First-principles data

PBEsol run on CdSnSSe (space group #166) finished: B0 = 67 GPa
PBEsol run on MgCd3SeTeS2 (space group #38) finished: E_f = -0.67 eV atom⁻¹
r2SCAN run on B2CS (space group I-42d) finished: lowest Γ-point phonon frequency excluding acoustic modes (imaginary reported as negative) = 403.8 1/cm, ⟨ε∞⟩ = 7.433, polarization-averaged long-wavelength refractive index = 2.726
PET-OMat-S (machine-learned potential) run on ZnCdSb4 (space group #7) finished: cell volume per atom = 34.9 Å³/atom
r2SCAN+rVV10 run on Ge2GaSbSe5 (space group #160) finished: N(E) within ~0.2 eV of EF = 0.229 states/eV per atom
r2SCAN run on eitelite Na2MgC2O6 finished: cell volume per atom = 10.3 Å³/atom [measured: volume = 10.52 Å³/atom (diffraction)]
PBEsol run on Pt2CoAl3 (space group #123) finished: N(E) within ~0.2 eV of EF = 0.530 states/eV per atom, Hill shear modulus = 68.22 GPa, isotropic Young's modulus in the Voigt–Reuss–Hill (VRH) scheme = 183.9 GPa, single-crystal elastic constant C11 = 281.0 GPa, single-crystal elastic constant C12 = 145.9 GPa, single-crystal elastic constant C13 = 178.3 GPa
PBEsol+D3 run on SrZn2F6 (space group #12) (remark: doubtful: it includes the strain energy of another functional's geometry) finished: E_f = -2.83 eV atom⁻¹